{"formula": "ZrGeO4 (zirconium germanate)", "sg": "Cmmm, orthorhombic", "xc": "DFT-HSE06", "calculated band gap Eg [eV]": 3.13}
{"formula": "α-Sr2VO4", "sg": "I4/mmm", "case": "+3% biaxial strain in the (001) plane, other dimensions held", "observed": "Sr2VO4 (I4/mmm): band gap 0.2 eV (film, optical conductivity)", "xc": "optB88-vdW", "calculated band gap Eg [eV]": 0.00}
{"formula": "MgCdSe2", "sg": "P-4m2, tetragonal", "case": "-3.6% biaxial strain in the (001) plane, other dimensions held", "xc": "DFT-PBEsol", "calculated band gap Eg [eV]": 1.57}
{"formula": "FeF4 (iron tetrafluoride)", "sg": "Cmmm, orthorhombic", "xc": "DFT-HSE06", "remark": "not the ground state", "calculated band gap Eg [eV]": 2.51}